When orthorhombic barium metatitanate is calculated with SevenNet-0 (machine-learned potential), the mean atomic volume is 13.6 Å³ per atom. Measurements on it find a volume of 12.85 Å³/atom (diffraction). When PtCu3Sn4 [No. 10] (ε_biax = -1% in the (010) plane) is calculated with PET-OMat-S (machine-learned potential), the elastic strain energy is 1.423 meV per atom and the ⟨σ_∥⟩ (tension positive) is -1.164 GPa.